First-principles data

With MN15-L, we obtain for La4O3 (space group I4/mmm) (-0.5% biaxial strain in the (001) plane) a density of states N(E) averaged over approximately EF ± 0.2 eV of 0.608 states/eV per atom.
Calculations on Ba₂PbSrTe₄ (space group P2/m, #10) with PET-OMat-S (machine-learned potential) yield an atomic volume of 40.6 Å³/atom.
With LDA+SOC, we obtain for Si₄TaZr₅ (space group P4/m, #83) a density of states N(E) averaged over approximately EF ± 0.2 eV of 0.647 states/eV per atom.
Experimentally, C20H12N4S4 (C2/c) has a = 11.796, b = 8.562, c = 18.814 Å (single crystal, 293 K, single-crystal X-ray diffraction, on the paper's own axes). With r2SCAN+D3(BJ), we obtain for C₂₀H₁₂N₄S₄ (space group C2/c, #15) a unit cell dimension a of 11.67 Å, a b-axis length of 8.518 Å, a ρ_calc of 1.662 g/cm^3, a mean nearest-neighbour distance of 1.253 Å, a ∠(a, c) of the conventional cell of 104.8 ° and a min. S–1NN distance of 1.609 Å.
Calculations on AgCuNi₁₂Zn₂ (space group Cmmm, #65) with SevenNet-0 (machine-learned potential) yield an atomic volume of 11.5 Å³/atom.
Calculations on GdYO4 (space group C2/m) (C2/m order with 64% unlike pairs) with r²SCAN (remark: doubtful) yield an electron effective mass m* of 2.11 m_e.
With PBEsol, we obtain for Cs₃FrH₄O₄ (space group P1, #1) (P1-type order, 40% pairs of dissimilar atoms) an E − E(P1 order, 50% unlike pairs) of -0.123 meV/atom.
Calculations on PtS₂Se₂Ta (space group C2/m, #12) (lattice parameters set to HfTaS₂Se₂ values) with r2SCAN+D3(BJ) yield a mean nearest-neighbour distance of 2.467 Å and an avg. NN distance at the Pt site (6 neighbors) of 2.502 Å.
With SevenNet-0+D3(BJ) (machine-learned potential), we obtain for ordered GaTe₀.₂₅S₀.₇₅ (space group Pm, #6) (P1-type order, 39% pairs of dissimilar atoms) an atomic volume of 23.6 Å³/atom.
With HSE06+D3(BJ), we obtain for Hf₂S₈SnZr (space group P1, #1) (remark: doubtful: it includes the strain energy of another functional's geometry) an energy relative to the ordered P2 structure of -0.444 meV/atom.
With PBEsol, we obtain for AlAs₂In₃Sb₂ (space group Pmm2, #25) a Debye temperature (elastic) of 231.4 K.
Calculations on GaNiPtSc (space group P6₃mc, #186) with HSE06 yield a density of states N(E) averaged over approximately EF ± 0.2 eV of 0.501 states/eV per atom.
Calculations on CrO₁₂W₃ (space group Cm, #8) (5 GPa) with rev-vdW-DF2 yield an atomic volume of 13.2 Å³/atom.
Calculations on CdPb₂SnTe₄ (space group R3m, #160) with MACE-MPA-0 (machine-learned potential) yield an atomic volume of 33.0 Å³/atom.
As measured, CuNiO2 (phase not stated) has a band gap of 2.4 eV (sol-gel film on p-Si). With HSE06, we obtain for CuNiO₂ (space group I4₁22, #98) (+3% (100) biaxial strain) a calculated VBM–CBM gap of 0.00 eV.
With r²SCAN, we obtain for Cu₃In₂ (space group P3̄m1, #164) a ρ_calc of 8.378 g/cm^3, a mean nearest-neighbour distance of 2.564 Å, a unit cell dimension a of 4.234 Å, a c-axis length of 5.364 Å and an avg. 1NN shell distance (Cu site) of 2.664 Å.